DFT results

According to PBEsol+SOC, Co substituting for Ir in Y3Ir2Pd [Cmmm] (25% Co) has an average DOS within approximately ±0.4 eV of the Fermi level of 0.559 states/eV per atom, a net spin magnetization integrated over the cell of 0.553 μ_B, a highest spin moment of any atom of 0.819 μ_B and a largest magnitude of the atomic orbital moment μ$_L$ of 0.061 μ_B.
According to evGW0@r2SCAN, Se$_{i}^{0}$ in YTlSeTe [No. 187] (cell size N$_{atoms}$ = 32) has a calculated max. energy gap near E$_F$ of 1.359 eV and a calculated HOMO-LUMO gap of 1.359 eV.
According to HSE, the (11-20) surface of InAl4As4Sb [R3m] (8.3 Å film) has a calculated E$_{gap}$ of 1.6 eV.
At the DFT-LDA level, N$_{O}$ (next to 3 Nb) in TaNbO$_5$ [No. 11] (doped with 10% nitrogen) (remark: doubtful) shows a net spin magnetization integrated over the cell of 0.451 μ_B.
According to r2SCAN+SOC, Au$_{Hf}$ (4-fold site) in Hf$_3$Si$_2$ [No. 127] (1 out of 24) has an average DOS within approximately ±0.4 eV of the Fermi level of 0.567 states/eV per atom.
According to HSE, the (100) surface of Nb2VSi2 [P4/mbm] (13.0 Å film) has an average DOS within approximately ±0.2 eV of the Fermi level of 0.341 states/eV per atom.
According to GGA-PBEsol, V$_{Ge}^{0}$ in LaIrGe [No. 194] (24-atom host supercell, chemical potentials taken from the elemental phases) has an energy of formation of 2.6 eV.
At the HSE level, Sc2PdAg [Fm-3m] (remark: doubtful: it includes the strain energy of another functional's geometry) shows a heat of formation of -0.7 eV per atom.
At the HSE level, a (101)-oriented surface of LaZnPO [No. 129] (7.3 Å thin film) shows an electron affinity of 1.3 eV.
At the DD-RSH-CAM level, Er$_{Nb}$ in monoclinic wolframite scandium niobate (1 out of 4) shows a net spin magnetization integrated over the cell of 5 μ_B and a highest spin moment of any atom of 3.915 μ_B.
At the r²SCAN level, the (11-20) surface of Na2ThF6 [P-31m] (11.3 Å film) shows a VBM depth below vacuum of 8.5 eV.
At the HSEsol level, a 2D form of MgVI$_4$ shows an electron affinity of 3.0 eV.
According to HSE, the (100) surface of La2Pd2Cu [Immm] (4.5 Å film) (remark: doubtful: it includes the strain energy of another functional's geometry) has a γ$_{surf}$ of 1.0 J m⁻².
According to GGA-PBEsol, a (110)-oriented surface of Nb$_4$N$_5$ [No. 87] (9.7 Å thin film) has a calculated E$_{gap}$ of 0.0 eV.
According to rev-vdW-DF2, S$_{Pt}^{0}$ (next to 4 Se and 2 Te) in ordered PtS$_{0.25}$Se$_{1.25}$Te$_{0.5}$ [No. 6] (cell size N$_{atoms}$ = 24) has an average DOS within approximately ±0.4 eV of the Fermi level of 0.301 states/eV per atom.
As measured, undoped CuInTe2 (I-42d) has a band gap of 1.06 eV. According to DD-PBE0, Tl substituting for In in CuInTe2 [I-42d] (1 in 10) has a calculated max. energy gap near E$_F$ of 0.537 eV and a calculated HOMO-LUMO gap of 0.537 eV.
According to vdW-DF-cx, Hg$_{Al}$ in Heusler VNi$_2$Al (1 out of 8) has an average DOS within approximately ±0.4 eV of the Fermi level of 1.027 states/eV per atom.
At the optB88-vdW level, Br$_{Se}$ (site 1 of 2) in Pd$_3$NiSe$_6$ [No. 146] (1 out of 24) (remark: doubtful) shows an average DOS within approximately ±0.4 eV of the Fermi level of 0.524 states/eV per atom.
At the HSE level, Ga$_{In}^{0}$ in ordered In$_{0.4}$Ga$_{0.6}$As$_{0.6}$Sb$_{0.4}$ [No. 119] (30-atom host supercell, chemical potentials taken from the elemental phases) (remark: doubtful: it includes the strain energy of another functional's geometry) shows an energy of formation of -0.1 eV.
At the BEEF-vdW level, V$_{La}^{0}$ (next to 3 As, 1 Se and 2 Te) in La$_6$As$_3$TeSe$_2$ [No. 2] (36-atom host supercell, chemical potentials taken from the elemental phases) (remark: doubtful: it includes the strain energy of another functional's geometry) shows an energy of formation of 2.9 eV.
At the r²SCAN level, B$_{i}^{0}$ in TaNiP [No. 62] (cell size N$_{atoms}$ = 24) shows an average DOS within approximately ±0.4 eV of the Fermi level of 0.347 states/eV per atom.
As measured, MgO2 (Pa-3) has an optical gap of 4.41 eV (nanostructure, UV-Vis absorption). According to rSCAN, Br$_{O}$ in magnesium peroxide [No. 205] (1 out of 32) has a calculated max. energy gap near E$_F$ of 1.950 eV and a calculated HOMO-LUMO gap of 1.950 eV.
According to HSE, a (010)-oriented surface of La$_2$Ni$_2$Ga [No. 15] (11.0 Å thin film) has an average DOS within approximately ±0.2 eV of the Fermi level of 0.605 states/eV per atom.
According to HSE, a (11-20)-oriented surface of Ba$_2$Pt$_6$SiAs [No. 166] (10.0 Å thin film) (remark: doubtful: it includes the strain energy of another functional's geometry) has a γ$_{surf}$ of 0.9 J m⁻².
At the r2SCAN+rVV10 level, Br substituting for Se (4-fold site) in Bi2Se3O10 [C2/c] (1 in 6) shows a net spin magnetization integrated over the cell of 1 μ_B and a highest spin moment of any atom of 0.086 μ_B.
At the HSE06+D3 level, a 2D form of cadmium bromide [No. 166] (1 monolayer) shows a m$_e$* of 0.36 m₀.
According to MGGAC, Br$_{B}$ in manganese diboride [No. 191] (1 out of 16) has an average DOS within approximately ±0.4 eV of the Fermi level of 0.268 states/eV per atom, a spin polarization P close to the Fermi level of -1.20 %, a net spin magnetization integrated over the cell of 0.284 μ_B and a highest spin moment of any atom of 3.557 μ_B.
At the HSE level, a (11-20)-oriented surface of SrFeO$_6$I [No. 149] (7.8 Å thin film) (remark: not the ground state; doubtful: two programs disagree under PBEsol) shows a highest spin moment of any atom of 3.015 μ_B.
According to HSE, Bi$_{Nb}$ in NbRu$_2$Al [No. 225] (1 out of 8) has an energy of substitution of 3.1 eV.
At the r2SCAN+SOC level, MgZr$_6$Bi$_2$ [No. 189] shows an average DOS within approximately ±0.2 eV of the Fermi level of 0.611 states/eV per atom.
At the r²SCAN level, Ca2PdCu4Ge3 [P-4m2] shows an average DOS within approximately ±0.4 eV of the Fermi level of 0.382 states/eV per atom.
According to r²SCAN, Ca$_2$Pd$_2$Cu [No. 12] has an average DOS within approximately ±0.4 eV of the Fermi level of 0.337 states/eV per atom.